## CeOs2RhB2 (space group Cmmm)
r²SCAN results
E_f: -0.55 eV atom⁻¹

## TeS2 (space group R-3m)
HSE06+D3 results
calculated smallest valence-to-conduction band separation at the same k-point: 0.79 eV
calculated SOC-corrected band gap: 0.62 eV
D_calc: 4.52 g/cc
energy above the lowest-energy combination of other phases: 140 meV/atom

## Gd2S3-type yttrium sesquioxide, Na dopant on an Y site
the study of a defect (r²SCAN, against HSE06's band edges, with one trapped carrier's self-interaction removed) results
defect formation energy E_f (E_F at midgap, most favorable chemical potentials): 0.19 eV

## ilmenite cadmium metatitanate (space group R-3)
r²SCAN results
volume: 11.8 Å³/atom
measured: volume 11.85 Å³/atom (diffraction)

## calcium-ferrite-type CaGa2O4, Cu dopant on a Ga site
r²SCAN, against HSE06's band edges results
E_C − E_D: 4.10 eV
acceptor charge transition level referenced to the VBM: 2.48 eV
trap depth of the deepest defect level, relative to the nearest band edge: 2.48 eV

## Ir3B2 (space group Fdd2), isolated In impurity
GGA-PBEsol results
solution energy of In on the Ir site: 0.37 eV
solution energy of In on the Ir site at saturation: 0.69 eV
relaxation volume of In on the Ir site: 4.6 Å³

## selenium(VI) fluoride (space group R-3), (01-12) facet
r²SCAN+rVV10 results
specific surface energy: 0.11 J/m²

## strontium oxyorthosilicate (space group P4/ncc)
DD-r²SCANH with spin-orbit coupling results
excess of the smallest direct bandgap over the fundamental bandgap at the DD-r2SCANH level: 0.02 eV